When Mn₄Te₃Se in No. 166 (uniaxially strained by -0.75% along [0001]) is calculated with PBEsol, the highest spin magnetic moment among all atomic sites is 3.933 μ_B, the strain energy is 0.320 meV atom⁻¹ and the tension-positive uniaxial stress is -0.474 GPa.

We ran LDA on BiNiO3 in R3c (spins alternating (0001) planes) (remark: doubtful) and found that its highest spin magnetic moment among all atomic sites is 0.000 μ_B. Measurements on BiNiO3 (P-1) find an ordered moment of 1.76 μB (for Ni, 5 K, neutron powder diffraction).